First-principles data

compound & space group & case & functional & remark & highest-frequency Γ mode without LO–TO splitting [cm-1] & lab value \\
\hline
In3PAsSb & Imm2 & - & PET-MAD-S 1.6 (machine-learned potential) & without LO-TO splitting & 288 & - \\
Mg$_3$Cd$_3$SeTe$_5$ & P3m1 & - & DFT-r2SCAN & without LO-TO splitting & 277 & - \\
Sr$_6$AsN & C2/m & ε_[100] = -2%, uniaxial & DFT-PBEsol & without LO-TO splitting & 279 & - \\
BVO$_4$ & I-4 & - & LDA+U & without LO-TO splitting & 1057 & - \\
CaMn2NAs & Cmcm & - & SevenNet-l3i5 (machine-learned potential) & without LO-TO splitting & 837 & - \\
ordered Sc$_{0.5}$Ga$_{0.5}$N & Pmn2$_1$ & - & DFT-r2SCAN & without LO-TO splitting & 657 & - \\
In$_2$Al$_4$P$_5$Sb & P3m1 & - & DFT-r2SCAN & without LO-TO splitting & 463 & - \\
tetragonal BaMoO$_4$ & - & (001) biaxial strain, ε = +0.75% & DFT-r2SCAN & without LO-TO splitting & 905 & unstrained BaMoO4 (I41/a): highest zone-centre phonon 892 cm⁻¹ (spontaneous Raman) \\
BiNbO$_4$ & I4$_1$/a & - & DFT-HSE06 & without LO-TO splitting & 810 & BiNbO4 (Pnna): highest zone-centre phonon 894 cm⁻¹ (powder, Raman scattering at room temperature) \\
LaAu$_2$Sn$_2$ & I4/mmm & - & MACE-MPA-0 (machine-learned potential) & without LO-TO splitting & 196 & - \\
Sn$_3$ZnO$_4$ & Pm & - & DFT-PBEsol & without LO-TO splitting & 560 & - \\
Li$_2$TlAsO$_4$ & I-42m & - & SevenNet-0 (machine-learned potential) & without LO-TO splitting & 721 & - \\
trigonal WGaBiO6 & P312 & - & PET-OMat-S (machine-learned potential) & without LO-TO splitting & 752 & - \\
Na$_3$SeO$_4$H & P-43m & - & DFT-PBEsol & without LO-TO splitting & 815 & - \\
HfO2 & Pca21 & +0.5% uniaxial strain along [100] & DFT-PBEsol & without LO-TO splitting & 725 & unstrained HfO2 (P21/c): highest zone-centre phonon 773 cm⁻¹ (Raman scattering) \\
Li$_2$PbSe$_3$ & Imm2 & - & SevenNet-0 (machine-learned potential) & doubtful: it relaxed to a cell whose proportions differ from the given one's by over 8%; without LO-TO splitting & 326 & - \\
CaCu$_4$Cd & F-43m & same cell size and shape as CaCu$_4$In & MACE-MPA-0 (machine-learned potential) & without LO-TO splitting & 218 & - \\
Pb$_4$SnSTe$_4$ & R-3m & - & DFT-PBEsol & without LO-TO splitting & 182 & - \\
Ba$_3$In$_3$Ge$_2$SbO$_{14}$ & P321 & - & DFT-r2SCAN & without LO-TO splitting & 798 & - \\
Al$_4$NAs$_2$P & R3m & - & PET-OMat-S (machine-learned potential) & without LO-TO splitting & 668 & - \\
CdHg$_5$Se$_2$Te$_4$ & Cm & at a pressure of 2 GPa & DFT-r2SCAN & without LO-TO splitting & 174 & - \\
Cd$_2$HgZn$_3$Te$_6$ & P3m1 & - & Stillinger-Weber (force field) & without LO-TO splitting & 268 & - \\
CaLaYAg & P4mm & - & DFT-PBEsol & without LO-TO splitting & 153 & - \\
CdNiC$_2$O$_6$ & R-3 & (0001) biaxial strain, ε = +2% & DFT-HSE06 & without LO-TO splitting & 1444 & - \\